| formula | symmetry | system | functional | result | observed |
|---|---|---|---|---|---|
| CoCN2 | P6_3/mmc | - | r2SCAN meta-GGA | density of states within about 0.2 eV of the Fermi level 0.335 states/eV per atom | - |
| CaMgPd2Si2 | P-3m1 | - | MS2 | density of states within about 0.2 eV of the Fermi level 0.399 states/eV per atom | - |
| La7In | Fm-3m | uniaxial strain ε = +4.5% along [110] | HSE06 hybrid DFT | density of states within about 0.2 eV of the Fermi level 1.128 states/eV per atom; energy relative to the unstrained cell 4.894 meV/atom; uniaxial stress, positive in tension 1.089 GPa | - |
| D03 Fe3Ga | - | - | r2SCAN+SOC | density of states within about 0.2 eV of the Fermi level 0.905 states/eV per atom; largest spin moment on one atom 2.675 μB; largest orbital moment on one atom, in size 0.075 μB | ordered moment = 1.7 μB (for Fe) |
| MoAu3 | Pmmn | - | DFT-LDA | density of states within about 0.2 eV of the Fermi level 1.131 states/eV per atom; spin polarisation near the Fermi level 32.23 %; largest spin moment on one atom 0.493 μB | - |
| tetragonal CsO2 | I4/mmm | - | HSE06 hybrid DFT | density of states within about 0.2 eV of the Fermi level 1.946 states/eV per atom; mean Fermi velocity 1.230 10⁵ m/s | - |
| MgHfGa2 | P4/mmm | - | TASK | density of states within about 0.2 eV of the Fermi level 0.278 states/eV per atom; mean Fermi velocity 8.165 10⁵ m/s | - |
| NbAuAg | Cmme | - | DFT (PBEsol) | density of states within about 0.2 eV of the Fermi level 0.377 states/eV per atom; shear modulus (Hill average) 24.53 GPa; Young's modulus (Hill average) 70.01 GPa; Poisson's ratio (Hill average) 0.427; longitudinal speed of sound in a polycrystal 3.851 km/s; transverse speed of sound in a polycrystal 1.375 km/s | - |